Calculated properties

Within LDA, Ga$_{2}$PSb (Cm, No. 8) is found to have a cell volume per atom of 19.0 Å³ per atom.
AlCHfV (P$\bar{3}$m1, No. 164) (P$\bar{3}$m1-type order, 25% pairs of dissimilar atoms) was studied in vdW-DF-cx (remark: doubtful: it includes the strain energy of another functional's geometry), where its formation energy equals -0.57 eV/atom.
NaCl-type lithium hydride was studied in GGA-PBEsol, where its lattice parameter a equals 3.980 angstrom, its volumetric mass density equals 0.837 g/cc and its mean nearest-neighbour distance equals 1.990 angstrom. Experiment gives it a = 4.083 Å (rock-salt, 298 K, natural lithium, x-ray diffraction) and a density of 0.78 g/cm³ (288 to 293 K).
beryllium fluoride (Fm$\bar{3}$m, No. 225) was studied in GGA-PBEsol, where its calculated energy band gap equals 6.03 eV.
Within r²SCAN, MgZnHf2O6 (R3) (+1% biaxial strain in the (11-20) plane, other dimensions held) is found to have a mean nearest-neighbour distance of 2.027 angstrom, a shortest O–neighbor distance in the first coordination shell of 2.014 angstrom and a maximum distance from O to its first-shell neighbors of 2.428 angstrom.
yttrium monotelluride (P$\bar{6}$m2, No. 187) (+1.5% biaxial strain parallel to (0001)) was studied in GGA-PBE (remark: without LO-TO splitting), where its highest Γ-point phonon frequency equals 167 1/cm.
C$_{5}$Nb$_{3}$W$_{3}$ (Cm, No. 8) (+1.6% biaxial strain parallel to (001)) was studied in r²SCAN+rVV10, where its N(E) within ~0.4 eV of E$_{F}$ equals 0.385 states/eV per atom.
Within GGA-PBEsol, I$_{3}$P$_{3}$Sb$_{4}$ (Pm, No. 6) (remark: doubtful) is found to have a N(E) within ~0.4 eV of E$_{F}$ of 0.249 states/eV per atom.
Bi$_{3}$Sb (R3m, No. 160) (+1.5% biaxial strain parallel to (0001)) was studied in PBEsol+D3(BJ), where its E$_{strain}$ equals 4.161 meV atom⁻¹ and its mean in-plane stress (negative in compression) equals 1.277 GPa.
Within LDA, Al$_{3}$BiO$_{6}$ (Cm, No. 8) (remark: doubtful) is found to have an average electron effective mass of 0.92 m_0.
cubic perovskite strontium titanate was studied in GGA-PBEsol, where its cell volume per atom equals 11.9 Å³ per atom. In the lab, SrTiO3 (Pm-3m) shows a volume of 11.85 Å³/atom (diffraction).
CdLi$_{2}$Pb (F$\bar{4}$3m, No. 216) was studied in PET-OMat-S (machine-learned potential), where its formation energy equals -0.23 eV/atom.